Computed values

La2NiZn (Amm2), at 6 GPa by rVV10 → computed energy gap 0.00 eV
Ti3Se2Te4 (P-3m1) by r2SCAN+D3(BJ) → computed energy gap 0.00 eV
InAl2P2Sb (P3m1) by WC → density of electronic states g(E) within roughly 0.2 eV on either side of the Fermi level 0.157 states/eV per atom
TiIrRhIn (I-4m2), -1% isotropic strain within the (001) plane by DFT (r2SCAN) → density of electronic states g(E) within roughly 0.2 eV on either side of the Fermi level 0.289 states/eV per atom, average Fermi velocity 6.718 10⁵ m/s, strain-induced change in total energy 2.888 meV atom⁻¹, average in-plane stress (tensile positive) -2.812 GPa
Rh2PtIn (I4/mmm) by SCAN (remark: doubtful: it includes the strain energy of another functional's geometry) → heat of formation -0.23 eV/atom
BaMg2AgSi (I4mm) by PET-OMAD-S (machine-learned potential) → isotropic shear modulus μ (Hill approximation) 24.01 GPa, aggregate Young's modulus Y (VRH) 60.73 GPa, C11 76.74 GPa, C12 21.69 GPa, C13 30.55 GPa, C33 68.02 GPa
WPtCu (P4/nmm), +2% isotropic strain within the (110) plane by AM05 → density of electronic states g(E) within roughly 0.2 eV on either side of the Fermi level 0.452 states/eV per atom, strain-induced change in total energy 8.331 meV atom⁻¹, average in-plane stress (tensile positive) 4.590 GPa
NiAu3 (P4/mmm), ε_biax = -4.5% in the (001) plane, all other strains zero by DFT (r2SCAN) → density of electronic states g(E) within roughly 0.2 eV on either side of the Fermi level 0.464 states/eV per atom, average Fermi velocity 6.407 10⁵ m/s, strain-induced change in total energy 78.93 meV atom⁻¹, average in-plane stress (tensile positive) -20.22 GPa
Co3IrNi (Cm) by PET-OMat-S (machine-learned potential) → heat of formation 0.03 eV/atom
In2Ga3As4Sb (R3m) by DFT (LDA) (remark: doubtful: it includes the strain energy of another functional's geometry) → heat of formation -0.19 eV/atom
ordered Sr0.25Ba0.75S (R-3m) by DFT (r2SCAN) → average volume per atom 31.7 Å3/atom
CaLaPd2As2 (P-3m1), ε_[11-20] = +1.2%, uniaxial by OFR2 → density of electronic states g(E) within roughly 0.2 eV on either side of the Fermi level 0.295 states/eV per atom
InGa4As2N2Sb (Cm) by DFT (PBEsol) → density of electronic states g(E) within roughly 0.4 eV on either side of the Fermi level 0.097 states/eV per atom, ΔE_mix vs. Cm InGa4As4Sb and Cm InGa4N4Sb 64.31 meV atom⁻¹
BaRhAsO6 (P312) by PBEsol+SOC → highest spin moment of any atom 0.987 μ_B, maximum absolute site-resolved orbital moment m_orb 0.017 μ_B
LaYAuZn (P4mm) by DFT (PBEsol) → θ_D from the mean sound velocity 211.7 K
TaSiP (P4/nmm) by hybrid DFT (HSE06) → density of electronic states g(E) within roughly 0.2 eV on either side of the Fermi level 0.171 states/eV per atom, isotropic shear modulus μ (Hill approximation) 133.9 GPa, aggregate Young's modulus Y (VRH) 326.4 GPa, C11 350.3 GPa, C12 110.4 GPa, C13 89.52 GPa
YScInN3 (Imm2) by DFT (PBEsol) → lowest Γ-point phonon frequency excluding acoustic modes (imaginary reported as negative) 119.8 1/cm, average high-frequency dielectric constant 9.530, directionally averaged lattice thermal conductivity κ_L at room temperature 7.916 W/m-K, isotropic average of the lattice thermal conductivity tensor at room temperature in the absence of isotopic disorder 7.919 W/m-K, orientationally averaged refractive index in the long-wavelength limit 3.087
stannite Ag2ZnGeS4 by DFT (r2SCAN) → heat of formation -0.47 eV/atom [expt.: Ag2ZnGeS4 (phase not stated): formation enthalpy = -449.2 kJ/mol, or -0.582 eV/atom (298.15 K, from equilibrium with GeS, GeS2 and ZnS, extrapolated from about 500 K, EMF of galvanic cells)]
ordered CsMg0.5Cd0.5Br3 (Fm-3m) by PET-MAD-S 1.6 (machine-learned potential) → lowest Γ-point phonon frequency excluding acoustic modes (imaginary reported as negative) -27.10 1/cm
ordered NaAl0.5Ga0.5Se2 (I-4) by PET-OMAD-S (machine-learned potential) → average volume per atom 25.9 Å3/atom
Sc2Sb (P4/nmm) by HSEsol → average volume per atom 22.4 Å3/atom [expt.: volume = 23.09 Å³/atom (293 K, diffraction)]
La2Ag2O5 (C2/m), -3% isotropic strain within the (100) plane by optB88-vdW → density of electronic states g(E) within roughly 0.2 eV on either side of the Fermi level 0.290 states/eV per atom
NbTi5C6 (P-3m1) by DFT (r2SCAN) → a-axis length 3.083 angstrom, lattice parameter c 15.07 angstrom, D_calc 5.414 g/cm³, average nearest-neighbor distance 2.171 angstrom, distance from carbon to the closest atom in its first coordination shell 2.159 angstrom, d_max from C to its first coordination shell 2.207 angstrom
Ca2Cd3Se4Te (Cm) by hybrid DFT (HSE06) → a-axis length 13.11 angstrom, cell parameter along the b axis 5.891 angstrom, lattice parameter c 9.262 angstrom, D_calc 5.606 g/cm³, average nearest-neighbor distance 2.823 angstrom, cell angle beta (conventional cell) 134.5 °